Experiment gives unstrained AlN (P63mc) a volume of 10.43 Å³/atom (diffraction). Calculations on wurtzite AlN (-1.2% uniaxial strain along [0001]) with MEAM (force field) yield an average volume per atom of 10.4 Å^3/atom.

With PET-OMat-S (machine-learned potential), we obtain for ordered In0.5Al0.5N [P3m1] an average volume per atom of 13.2 Å^3/atom.

Calculations on Nb3Mo3C4 [P4mm] with r2SCAN meta-GGA yield an a-axis lattice constant of 3.133 Å, a c of 12.54 Å, a volumetric mass density of 8.295 g/cm3, a mean nearest-neighbour (NN) spacing of 2.104 Å, a shortest Nb–X distance (X in the first shell) of 2.117 Å and a maximum first-shell Nb–neighbour separation r_max of 2.216 Å.

With SevenNet-l3i5 (machine-learned potential), we obtain for NbTi2Mo3N6 [P3m1] (remark: without LO-TO splitting) a top zone-centre optical mode of 614 1/cm.